First-principles data

According to PBEsol, (Mg, Hf)-codoped w-AlN with Mg on 8.33% and Hf on 8.33% of cation sites ((0001) film, 0% epitaxial strain, one Al40Mg4Hf4N48 SQS supercell) (remark: not checked against measurements) has an a-axis lattice constant of 3.180 Å and a c-axis lattice parameter of 5.004 Å.
At the PBEsol level, polar orthorhombic (Pca21) ZrO2 with Sn on 3.12% of the cation sites and uncompensated vacancies on 3.12% of the O sites (stress-free, one quasi-random Zr31SnO62 cell) (remark: not checked against measurements) shows an a-axis lattice constant of 5.266 Å, a b-axis lattice constant of 5.045 Å and a c-axis lattice parameter of 5.078 Å.
At the r2SCAN+rVV10 level, zinc blende Al0.83Sc0.17N with Y on 8.33% of the cation sites (stress-free, one quasi-random Al36Sc8Y4N48 cell) (remark: not checked against measurements) shows an a-axis lattice constant of 4.520 Å.
At the r2SCAN level, Be-substituted wurtzite Al0.75Sc0.25N, 6.25% on cation sites, with 2.08% of N sites vacant to compensate (zero pressure, one Al33Sc12Be3N47 SQS) (remark: not checked against measurements) shows an a-axis lattice constant of 3.218 Å and a c-axis lattice parameter of 5.014 Å.
At the r2SCAN level, SrNi2P2 in #139 shows a cell parameter a of 3.886 Å and a c-axis lattice parameter of 11.114 Å.
Experiment gives Sr2Pt2Cd (Immm) a = 4.56, b = 5.935, c = 9.187 Å (293 K, diffraction, on the paper's own axes). According to r2SCAN, Sr2Pt2Cd in #71 (lattice parameters a < b < c) has a cell parameter a of 4.545 Å, a cell length b of 5.972 Å and a c-axis lattice parameter of 9.172 Å.
Experiment gives BaGe2 (I41/amd) a = 4.755, c = 14.73 Å (alpha-ThSi2 type, high-pressure phase, X-ray diffraction). According to r2SCAN, ThSi2-type barium digermanide has a cell parameter a of 4.796 Å and a c-axis lattice parameter of 14.716 Å.
According to r2SCAN+rVV10, wurtzite Al0.83Sc0.17N containing 16.7 at.% gadolinium relative to total cations (zero pressure, one Al32Sc8Gd8N48 SQS) (remark: not checked against measurements) has an a-axis lattice constant of 3.310 Å and a c-axis lattice parameter of 5.113 Å.